SrGa4 (I4/mmm): theory against experiment

Lattice constant c. Calculations give 10.85 Å with DFT (PBE), 10.68 Å with DFT (r2SCAN) and 10.64 Å with DFT (PBEsol). Experiment gives 10.75 Å (diffraction) and 10.71 Å (BaAl4 type).

Lattice constant a. Calculations give 4.422 Å with DFT (r2SCAN), 4.393 Å with DFT (PBEsol) and 4.497 Å with DFT (PBE). In the lab it is 4.43 Å (BaAl4 type).

Volume. Calculations give 20.84 Å³/atom with WC, 22.03 Å³/atom with DFT (PBE), 20.53 Å³/atom with DFT (PBEsol), 20.82 Å³/atom with PET-MAD-S 1.6 (machine-learned potential), 20.55 Å³/atom with PET-OMAD-S (machine-learned potential), 21.86 Å³/atom with PET-OMat-S (machine-learned potential), 21.41 Å³/atom with hybrid DFT (HSE06), 21.88 Å³/atom with SevenNet-0 (machine-learned potential), 20.56 Å³/atom with r²SCAN+D3(BJ), 20.62 Å³/atom with r²SCAN+rVV10, 21.81 Å³/atom with MACE-MPA-0 (machine-learned potential), 20.93 Å³/atom with DFT (r2SCAN) and 19.67 Å³/atom with DFT (LDA). In the lab it is 21.22 Å³/atom (120 K, diffraction) and 21.19 Å³/atom (diffraction).